magnesium titanate perovskite (space group #62) by mBEEF -> V/N 9.8 Å^3/atom; vs measured: MgTiO3 (R-3): volume = 10.26 Å³/atom (diffraction)
MgYRh₂Ge₂ (space group #164) by PBEsol -> c33 162.3 GPa, c44 60.19 GPa, Poisson's ratio (Hill) 0.286, longitudinal wave speed cL in a polycrystal 5.089 km/s, vt (polycrystal) 2.786 km/s, Debye temperature derived from elastic moduli 359.3 K
Ti3Ag3Au (space group Cmcm), Cmcm order with 44% unlike pairs by MACE-MPA-0 (machine-learned potential) -> relative energy vs. the Cmcm ordering with 56% heteroatomic pairs -10.09 meV per atom
CsPdO₆Br (space group #149), on the lattice of CsPdO6I by PBEsol -> c33 45.81 GPa, c44 11.45 GPa, Poisson's ratio (Hill) 0.257, longitudinal wave speed cL in a polycrystal 4.064 km/s, vt (polycrystal) 2.325 km/s, Debye temperature derived from elastic moduli 297.0 K